Simulation summary

At the DFT-PBEsol level, CsCu2Br3 (space group Cmcm, #63) (on the lattice of CsCu2Cl3) shows a hole effective mass mh* harmonically averaged over directions of 1.433 m0.

According to DFT-r2SCAN, MgCuP (space group Pnma) has a longest center-to-vertex distance in the P coordination polyhedron of 2.751 Å.

At the DFT-r2SCAN level, ordered Hf0.8Ti0.2C (space group Immm, #71) (-0.8% biaxial strain in the (100) plane) shows an electronic density of states near the Fermi level (within about 0.2 eV) of 0.121 states/eV per atom, an energy relative to the unstrained structure of 2.901 meV atom⁻¹ and an average in-plane stress (σxx + σyy)/2 (tensile > 0) of -4.792 GPa.

At the BLYP level, Cu5AgSn2 (space group Pmm2, #25) shows an E_f of 0.14 eV per atom.

At the DFT-r2SCAN level, Ni4SiGe3 (space group Pm) shows a volume per atom of 12.9 A^3/atom.

According to DFT-PBEsol, Hf4WC5 (space group R-3m) has a volume per atom of 11.7 A^3/atom.

At the WC level, C11b TaNi2 (at 5 GPa) shows a volume per atom of 12.6 A^3/atom. When TaNi2 (I4/mmm) at ambient pressure is measured, the volume is 13.11 Å³/atom (diffraction).

At the AM05 level, TaNb5AsP5 (space group Cm) (+1.5% biaxial strain in the (010) plane) shows a theoretical energy gap of 0.00 eV.

At the DFT-PBEsol level, W4Mo3 (space group C2/m) (-0.75% uniaxial strain along [001]) shows a longest center-to-vertex distance in the W coordination polyhedron of 2.735 Å and an average transverse strain of 0.240 %.

At the DFT-PBE level, V2AgO4 (space group I4_1/amd, #141) (spins alternating (110) planes) shows a volume per atom of 11.7 A^3/atom.

At the SevenNet-l3i5 (machine-learned potential) level, TaVTe8 (space group P422, #89) (+3.6% biaxial strain in the (110) plane) shows a volume per atom of 32.5 A^3/atom.

According to DFT-r2SCAN, HfNb2VO8 (space group Cmmm, #65) (+1.6% uniaxial strain along [001]) has a magnetic moment of 0.25 μB per atom.

At the r2SCAN+rVV10 level, BaHfFe2Si2 (space group P4mm, #99) (+1.6% biaxial strain in the (100) plane) shows an electronic density of states near the Fermi level (within about 0.2 eV) of 0.683 states/eV per atom.

According to DFT-PBEsol, K2CoI4 (space group P2_1/m, #11) (+1.6% biaxial strain in the (001) plane) has a volume per atom of 39.7 A^3/atom.

At the DFT-PBEsol level, open-framework silicon (Si24) shows a lattice parameter a of 3.825 Å, a b of 10.70 Å, a cell parameter along the c axis of 12.65 Å, a mass per unit volume of 2.163 g/cm³, a mean nearest-neighbour (NN) spacing of 2.339 Å and a smallest separation between any silicon atom and another atom of 2.335 Å. When it is measured, a = 3.818, b = 10.692, c = 12.637 Å (powder X-ray diffraction, on the paper's own axes) and the density is 2.163 g/cm³ (Si24).

According to DFT-r2SCAN, TaWO4 (space group P-421m) (+1.5% uniaxial strain along [100]) has a theoretical energy gap of 0.00 eV.

At the DFT-r2SCAN level, antifluorite Mg2Sn (space group Fm-3m) (at 3 GPa) (remark: doubtful: the gap is so narrow that the bands may be inverted) shows a hole effective mass mh* harmonically averaged over directions of 0.194 m0. In the lab, Mg2Sn (Fm-3m) at ambient pressure shows a hole mass of 1.28 m_e.

At the DFT-PBE level, ordered Hf0.5Zr0.5 (space group Cmmm, #65) (at 1.5 GPa) shows a volume per atom of 22.3 A^3/atom.

According to DFT (LDA), dicopper oxide (space group Pn-3m, #224) (remark: doubtful) has an elastic constant C11 of 156.4 GPa, an elastic constant C12 of 141.6 GPa, a Poisson's ratio (Voigt–Reuss–Hill average) of 0.484, a longitudinal wave speed cL in a polycrystal of 4.846 km s⁻¹, a transverse sound velocity vt of the polycrystalline aggregate of 0.840 km s⁻¹ and a ΘD (elastic) of 124.2 K. As measured, it has a C11 of 116.5 GPa (pulse-echo), a C12 of 105 GPa (cuprite, simple cubic, quoted earlier experiment), a Poisson's ratio of 0.455 (Cu2O type, Hill average from single-crystal elastic constants, ultrasonic pulse), a longitudinal speed of sound of 4.5 km/s (single crystal) and a Debye temperature of 182 K (298 K, from Debye-Waller factor, using heavy-atom mass only, X-ray diffraction).

According to TPSS, MgLaTiO4 (space group I4mm) has an electronic density of states near the Fermi level (within about 0.2 eV) of 0.108 states/eV per atom, a degree of spin polarisation around EF of 96.39 % and a largest single-site spin moment (m_max) of 0.931 Bohr magnetons.

According to DFT-r2SCAN, HfNbN2 (space group P-6m2, #187) has a volume per atom of 11.1 A^3/atom.

According to DFT-PBE, TmMn6Sn6 (space group P6/mmm, #191) has a volume per atom of 17.7 A^3/atom.

At the LDA (VWN) level, ordered GeTe0.25Se0.75 (space group R3m, #160) shows a theoretical Eg^dir of 0.185 eV.

At the DFT-PBEsol level, CsP4F13 (space group I-4, #82) (remark: doubtful) shows a me* of 6.33 m0.